## TiSi₂C₃ (P3m1, #156), uniaxial [0001] strain of -1%
evGW0@r²SCAN results
calculated lowest direct bandgap: 1.989 eV

## RbK₂ReO₄ (I4̄, #82)
TASK results
calculated lowest direct bandgap: 2.918 eV

## Sr2Mn2OTe2F2 (I4/mmm)
EV93 results
calculated lowest direct bandgap: 0.808 eV

## Ta₂O₅ (tantalum pentoxide) (C2/m, #12), at a pressure of 9 GPa
HSE06 hybrid DFT results
calculated lowest direct bandgap: 3.658 eV
experiment: Ta2O5 (Amm2) at ambient pressure: band gap 4.0 eV (powder, diffuse reflectance)

## RbBe₄As₃ (P4/mmm, #123)
HSE06 hybrid DFT results
calculated lowest direct bandgap: 1.504 eV

## Na₂SrSnTe₄ (I4̄2m, #121)
HSE12s results
calculated lowest direct bandgap: 1.163 eV

## Ba₂CdO₃ (Immm, #71)
HSE06 hybrid DFT results
calculated lowest direct bandgap: 3.248 eV

## In₅PAs₂Sb₂ (Imm2, #44)
r²SCANh results
calculated lowest direct bandgap: 0.456 eV

## Ag₂RbPS₄ (I4̄2m, #121)
DD-RSH-CAM results
calculated lowest direct bandgap: 3.486 eV

## stannite Cu2HgGeS4 (I-42m), +1% biaxial strain in the (110) plane, other dimensions held
HSE06 hybrid DFT results
calculated lowest direct bandgap: 1.144 eV
strain energy: 2.036 meV per atom
average in-plane stress (tensile positive): 1.585 GPa
experiment: unstrained Cu2HgGeS4 (high-temperature orthorhombic, Pmn21): band gap 1.6 eV

## Sr2ZnPAs (Cmc21)
HSEsol results
calculated lowest direct bandgap: 1.239 eV
directional harmonic mean hole mass ⟨1/m_h*⟩⁻¹: 0.335 m_0

## BaSnN₂ (P4/nmm, #129)
r²SCANh results
calculated lowest direct bandgap: 1.054 eV